Computed values

Cd3SbBr2Cl (Pm) by r2SCAN+rVV10 -> enthalpy of formation -0.70 eV atom⁻¹
SrSi2O5 (C2/c) by r2SCAN -> enthalpy of formation -3.15 eV atom⁻¹
Ba2TiO4 (P21/c) by r2SCAN+rVV10 -> enthalpy of formation -3.34 eV atom⁻¹; vs expt.: formation enthalpy = -2243 kJ/mol
CeCdTl (P63/mmc) by r2SCAN -> enthalpy of formation -0.40 eV atom⁻¹